Q: What does DFT (r2SCAN) give for RuMnP (No. 189)?
A: The volume per atom is 13 Å^3/atom.

Q: What does DFT (r2SCAN) give for RhLuH6 (No. 216)?
A: The volume per atom is 9 Å^3/atom.

Task: estimate the r2SCAN+rVV10 result for LiCrTiS4 (P2/m).
Answer: volume per atom 18 Å^3/atom

Q: What does DFT (r2SCAN) give for monoclinic silver(I,III) oxide?
A: The volume per atom is 14 Å^3/atom.
As measured, it has a volume of 13.25 Å³/atom (diffraction).

Q: What does DFT (PBEsol) give for La2Cu (P63/mmc)?
A: The volume per atom is 30 Å^3/atom.

Task: estimate the DFT (r2SCAN) result for CsN3 (cesium azide) (No. 12).
Answer: volume per atom 21 Å^3/atom

Task: estimate the DFT (r2SCAN) result for Sn3TlRb2F9 (No. 158).
Answer: volume per atom 21 Å^3/atom

Task: estimate the DFT (r2SCAN) result for LuRuCH (No. 47).
Answer: volume per atom 12 Å^3/atom

Task: estimate the DFT (PBEsol) result for CaSr6H12Br2 (No. 174).
Answer: volume per atom 16 Å^3/atom

Task: estimate the r2SCAN+rVV10 result for CaBe2Ge2-type Pt2SrAs2.
Answer: volume per atom 20 Å^3/atom

Task: estimate the DFT (r2SCAN) result for SnBeAc2O6 (No. 148).
Answer: volume per atom 12 Å^3/atom

Task: estimate the DFT (r2SCAN) result for delafossite silver aluminate (No. 166).
Answer: volume per atom 11 Å^3/atom
Measurements on AgAlO2 (P63/mmc) find a volume of 11.09 Å³/atom (diffraction).

Q: What does DFT (r2SCAN) give for AlFe2Si (No. 225)?
A: The volume per atom is 11 Å^3/atom.

Task: estimate the r2SCAN+rVV10 result for ordered Cs0.5Li1.5Se0.25S0.75 (No. 8).
Answer: volume per atom 22 Å^3/atom

Q: What does DFT (r2SCAN) give for CeLi2Br4Cl2 (No. 12)?
A: The volume per atom is 29 Å^3/atom.

Task: estimate the DFT (r2SCAN) result for CsRh3Bi5 (P6/mmm).
Answer: volume per atom 31 Å^3/atom

Q: What does DFT (PBEsol) give for ZrMgSi (No. 62)?
A: The volume per atom is 18 Å^3/atom.

Task: estimate the DFT (PBE) result for Pd3Rh3AsTe2 (No. 189).
Answer: volume per atom 17 Å^3/atom

Task: estimate the DFT (r2SCAN) result for RhP3 (R-3c).
Answer: volume per atom 15 Å^3/atom

Task: estimate the DFT (r2SCAN) result for BiInPd4Dy2 (No. 123).
Answer: volume per atom 20 Å^3/atom

Q: What does r2SCAN+rVV10 give for ThLi2Br6 (No. 162)?
A: The volume per atom is 28 Å^3/atom.

Task: estimate the DFT (r2SCAN) result for Fe2N (diiron nitride) (No. 58).
Answer: volume per atom 10 Å^3/atom
Experiment gives Fe2N (P-31m) a volume of 9.75 Å³/atom (diffraction).

Q: What does r2SCAN+rVV10 give for CsU2Se6 (Immm)?
A: The volume per atom is 29 Å^3/atom.

Q: What does DFT (r2SCAN) give for CaBe2Ge2-type Ni2PrAs2?
A: The volume per atom is 17 Å^3/atom.